Computed values

r2SCAN meta-GGA predicts that In4P3Sb (space group #160) (remark: doubtful) has an elastic stiffness constant C44 of 25.50 GPa, a Poisson's ratio (Voigt–Reuss–Hill average) of 0.405, a theoretical Vickers hardness (Hv, empirical model) of 1.810 GPa, an aggregate compressional wave velocity VP of 3.875 km/s, an aggregate shear-wave velocity VS of 1.548 km/s and a Debye temperature (elastic) of 172.0 K.
EAM (force field) gives W4Ag intermetallic (space group #139) an elastic stiffness constant C44 of 141.0 GPa, a Poisson's ratio (Voigt–Reuss–Hill average) of 0.309, an aggregate compressional wave velocity VP of 4.892 km/s, an aggregate shear-wave velocity VS of 2.570 km/s and a Debye temperature (elastic) of 336.9 K.
PET-OMat-S (machine-learned potential) gives fluorite CeO2 (remark: without LO-TO splitting) an ω_max(Γ) of 416 1/cm. In experiments on it, the highest zone-centre phonon is 462 cm⁻¹ (cubic fluorite, powder, Raman spectroscopy).
DFT (PBE) gives InAl3N4 (space group P3m1) a unit-cell edge length a of 3.230 Å, a lattice parameter c of 10.55 Å, a density of 4.389 g cm⁻³ and an avg. NN distance rNN of 1.926 Å.
DFT (PBEsol) predicts that the magnesium zinc oxide Mg2ZnO3 (space group #187) has a mean atomic volume of 11.1 Å^3/atom.
DFT (PBEsol) gives a two-dimensional crystal of hafnium selenide HfSe2 a ΔEf of -1.31 eV/atom.
rev-vdW-DF2 predicts that SSeI4 (space group #65) (at 0.5 GPa) has a min. optical phonon freq. at Γ (imag. as negative) of -157.4 1/cm.
PBE+D3(BJ) predicts that the magnesium iodide MgI2 (space group #166) (+3% biaxial strain in the (0001) plane) has a min. optical phonon freq. at Γ (imag. as negative) of 63.32 1/cm.
PBE+U predicts that Co2SiO4 (space group P21/c) has a maximum atom-resolved spin moment of 2.750 Bohr magnetons. Experiment gives Co2SiO4 (olivine, Pnma) an ordered moment of 3.37 μB (single crystal, for Co, 2.5 K, Co2 site (x,1/4,z), total moment, single-crystal neutron diffraction).
DFT (PBE) gives NbSSe (space group #160) (remark: doubtful: it includes the strain energy of another functional's geometry) a ΔEf of -0.95 eV/atom.
r2SCAN meta-GGA gives Sn3Ge3N8 (space group Pm) (-3% biaxial strain in the (001) plane) a calculated Eg (direct) of 1.217 eV.
r2SCAN meta-GGA gives the tantalum tungsten chromium phosphide TaWCr2P4 (space group #38) (+2.25% shear strain between [100] and [010]) a DOS within ~0.2 eV of EF of 0.384 states/eV per atom, a strain energy Es of 4.040 meV/atom and a stress in shear of 4.197 GPa.
DFT (PBEsol) gives VNiGeSi (space group #6) an average of the 10 shortest interatomic distances from the V site of 2.599 Å.
DFT-LDA predicts that the lead magnesium iodide PbMgI4 (space group #166) has an average electron effective mass of 0.66 m₀.
rev-vdW-DF2 gives TaCdSe2 (space group P-6m2) a DOS within ~0.2 eV of EF of 0.599 states/eV per atom, an average Fermi velocity of 4.143 10⁵ m/s, a GH of 19.18 GPa, a modulus of elasticity (Hill average) of 50.22 GPa, an elastic stiffness constant C11 of 115.3 GPa and an elastic stiffness constant C12 of 27.40 GPa.
DFT (PBE) gives Li8HfO6 (space group R-3) (+3% uniaxial strain along [0001]) a harmonic mean of the directional hole effective masses of 1.801 m₀, a strain energy Es of 3.532 meV/atom and a stress along the uniaxial loading direction (positive for tension) of 4.378 GPa.
r2SCAN meta-GGA predicts that the lanthanum nickel sulfide La2NiS4 (space group #139) has a total magnetic moment per atom of 0.15 Bohr magnetons per atom.
DFT (PBEsol) gives MnFeCo2Ni4 intermetallic (space group #25) (+1% uniaxial strain along [001]) a total magnetic moment per atom of 1.30 Bohr magnetons per atom.
LDA (VWN) gives lonsdaleite (C) (space group P63/mmc) (at 6 GPa) a calculated band gap Eg of 3.05 eV. Experiment gives C (diamond, Fd-3m) at ambient pressure a band gap of 5.5 eV (bulk).
DFT (PBE) predicts that a two-dimensional crystal of tungsten molybdenum sulfide WMoS4 (-1% biaxial strain in its plane) (remark: without LO-TO splitting) has an ω_max(Γ) of 452 1/cm.
PET-OMat-S (machine-learned potential) gives TaW4 intermetallic (space group #69) a mean atomic volume of 16.5 Å^3/atom.
MACE-MPA-0+D3(BJ) (machine-learned potential) gives the indium gallium antimonide InGaSb2 (space group #156) a K0 of 48 GPa.
PW91 gives bcc In a DOS within ~0.2 eV of EF of 0.500 states/eV per atom, an average Fermi velocity of 13.82 10⁵ m/s, a GH of 2.47 GPa, a modulus of elasticity (Hill average) of 7.23 GPa, an elastic stiffness constant C11 of 32.84 GPa and an elastic stiffness constant C12 of 31.91 GPa. Experimentally, In (face-centred tetragonal, I4/mmm) has a shear modulus of 3.73 GPa and a Young's modulus of 10.8 GPa.
DFT (PBEsol) predicts that Ag3In3SnSb (space group Pmm2) (+1.2% uniaxial strain along [010]) has a mean atomic volume of 23.1 Å^3/atom.